DFT results

Zr3SSe5 (P3m1), at 2 GPa | rVV10 | volume: 24.3 Å³ per atom
ordered CdBeS1.5Se0.5 (Amm2), at 7.5 GPa | PBEsol | static permittivity: 9.0
CF5NS2 (P-1), at 1 GPa | r2SCAN+D3(BJ) | lattice constant a: 4.649 Å | lattice constant b: 7.083 Å | lattice constant c: 7.553 Å | density: 2.490 g/cm³ | mean distance to the nearest neighbour: 1.500 Å | shortest distance from N to its first shell of neighbours: 1.218 Å [measured: CF5NS2 (P-1): a = 4.851, b = 7.407, c = 7.946 Å (single crystal, low-temperature single-crystal X-ray diffraction, on the paper's own axes)]
Cu7Al (Fm-3m) | r2SCAN | electron-phonon coupling constant λ: 0.181 | electrons' mean free path at 300 K: 24.70 nm
IrW7 (C2/m) | PBEsol | energy of formation: 0.07 eV per atom
InGaBP3 (P3m1), -0.5% biaxial strain in the (0001) plane | PBEsol | volume: 18.6 Å³ per atom
nickel monoboride (Pnma) | r2SCAN | density: 7.285 g/cm³ | mean distance to the nearest neighbour: 1.946 Å | lattice constant a: 5.454 Å | lattice constant b: 2.957 Å | lattice constant c: 3.929 Å | shortest distance from Ni to another atom: 2.115 Å [measured: NiB (CrB type, Cmcm): density = 7.13 g/cm³]
Lu3TaN4 (Cmmm) | OFR2 | volume: 12.2 Å³ per atom
Pt2Mo (Immm) | r2SCAN+SOC | volume: 15.1 Å³ per atom [measured: volume = 15.06 Å³/atom (diffraction)]
ordered In0.25Al0.75Te (P63mc) | r2SCAN+D3(BJ) | energy of formation: -0.43 eV per atom
ZnSrBaTeO6 (F-43m) | SevenNet-0 (machine-learned potential) | volume: 13.6 Å³ per atom
La4O2Te3S (Cm) | evGW0@r2SCAN | calculated band gap: 1.44 eV